We ran GFN1-xTB (tight binding) on SnGeSi$_{4}$ (P3m1) (at p = 8 GPa) and found that its volume is 21.9 Å³ per atom.
As measured, CsNdO2 (P63/mmc) at ambient pressure has a volume of 20.03 Å³/atom (diffraction). When CsNdO2 (R-3m) (at 8 GPa) is calculated with HSE06, the volume is 18.3 Å³ per atom.
We ran r2SCAN on ordered InGaS$_{2.5}$Se$_{0.5}$ (C2) (uniaxial [100] strain of -3%) and found that its volume is 20.6 Å³ per atom.
When TiMoAlN (P$\bar{6}$m2) is calculated with HSE06, the volume is 12.9 Å³ per atom.
When NaRhTe$_{2}$ (R3m) is calculated with revTPSS, the volume is 25.5 Å³ per atom.
In the lab, SO3 (P21/c) shows a volume of 13.78 Å³/atom (diffraction). We ran rVV10 on SO$_{3}$ (P2$_{1}$/c) and found that its volume is 13.2 Å³ per atom.
When CsTlAg$_{2}$Br$_{3}$Cl (P1) is calculated with PBEsol, the volume is 33.4 Å³ per atom.
We ran r2SCAN on Sc2Zr3Zn2 (R3m) and found that its volume is 20.7 Å³ per atom.
When Hf2PdSi2 (Immm) (at 1.5 GPa) is calculated with HSEsol, the volume is 16.1 Å³ per atom.
When Au$_{2}$Al (Fm$\bar{3}$m) is calculated with HSE06, the volume is 18.5 Å³ per atom.
We ran HISS on MoPt$_{2}$Au$_{2}$ (P$\bar{3}$m1) (uniaxial [1$\bar{1}$00] strain of +1%) and found that its volume is 16.0 Å³ per atom.
When In$_{2}$Au$_{4}$AsBi (I4/mmm) is calculated with HISS (remark: doubtful: it relaxed to a cell whose proportions differ from the given one's by over 8%), the volume is 22.5 Å³ per atom.